DFT results

At the PBE0+D3(BJ) level, the (100) surface of In2O3 [C2/m] (19.3 Å film) shows a calculated E_gap of 2.99 eV. In experiments on bulk In2O3 (Ia-3), the optical gap is 3.7 eV (roughly, the onset of strong absorption, above a weak onset, at an unstated temperature). According to DFT-PBE, GeSi2O6 [C222] has a calculated E_gap of 4.38 eV. According to HSE06@PBE, an ordered Ga0.25Al0.75P0.25As0.75(010) slab [Cm] (slab thickness = 8.0 Å) has a calculated E_gap of 1.86 eV. At the DFT (LDA) level, an InGa2As2Sb(11-20) slab [P3m1] (slab thickness = 4.3 Å) shows a calculated E_gap of 1.33 eV. According to DFT (LDA), the (11-20) surface of CdHgTe2 [R3m] (9.4 Å film) has a calculated E_gap of 0.81 eV. According to PBE+D2, a (001) film of MgFe2O3 (~13 Å thick, outermost Fe replaced by Co) has a calculated E_gap of 0.00 eV. At the HSEsol level, a sheet of ordered W0.5Mo0.5S2 (remark: doubtful: the step to a band edge, which was taken from another method's bands, may not hold here) shows a calculated E_gap of 0.26 eV. At the DFT (LDA) level, a NbW2SiGe5(010) slab [Cm] (slab thickness = 9.3 Å) shows a calculated E_gap of 0.00 eV. According to PBE0, Ba2ZrSnO6 [P4/mmm] has a calculated E_gap of 4.17 eV. Experiment gives BaZr0.5Sn0.5O3 (alloy, Pm-3m) a band gap of 4.2 eV (UV-vis diffuse reflectance at room temperature). According to PBE0@PBE, a sheet of Sn3GeS8 [P2/m] (1 layer) has a calculated E_gap of 2.73 eV. At the DFT-r2SCAN level, Cd4ZnHgSSe5 [P1] shows a calculated E_gap of 0.89 eV. At the DFT-HSE06 level, CsCl-type CsI [Pm-3m] shows a calculated E_gap of 5.03 eV. Experiment gives it a band gap of 6.2 eV. At the DFT-PBE level, a CaSb2(010) slab [P21/m] (slab thickness = 10.7 Å) shows a calculated E_gap of 0.00 eV. Experimentally, bulk CaSb2 (P21/m) has a band gap of 0 eV (a metal, no gap). According to HSE06@PBE, ordered PbMo0.5W0.5O4 [I-4] has a calculated E_gap of 4.01 eV. According to DFT-PBE, a Sb3N5(001) slab [Cmcm] (slab thickness = 15.6 Å) has a calculated E_gap of 0.21 eV. At the DFT-PBEsol level, a FeCo2(11-20) slab [P-3m1] (slab thickness = 3.7 Å) shows a calculated E_gap of 0.00 eV. At the WC level, ordered Si0.75Ge0.25 [P-4m2] shows a calculated E_gap of 0.24 eV. According to DFT-PBE, VCoCuAl [P4mm] has a calculated E_gap of 0.00 eV. At the HSE06@PBE level, the (10-10) surface of Ge3Si [P63mc] (13.7 Å film, hydrogen-capped) shows a calculated E_gap of 1.25 eV. According to DFT-PBEsol, ordered Sc0.6Al0.4N [C2/m] has a calculated E_gap of 0.40 eV. At the PBE0@PBE level, an ordered ZnS0.75Se0.25(010) slab [Cm] (slab thickness = 5.8 Å) shows a calculated E_gap of 4.53 eV. According to DFT-r2SCAN, a Cd2PCl(11-20) slab [R3m] (slab thickness = 6.5 Å) has a calculated E_gap of 1.70 eV. According to DFT-PBEsol, a (001) film of Na3PS4 (ca. 14 Å thick, in the ordered crystal's own setting, outermost S sites occupied by Se) has a calculated E_gap of 2.15 eV. At the PW91 level, Zn3STe2 [F222] shows a calculated E_gap of 0.98 eV.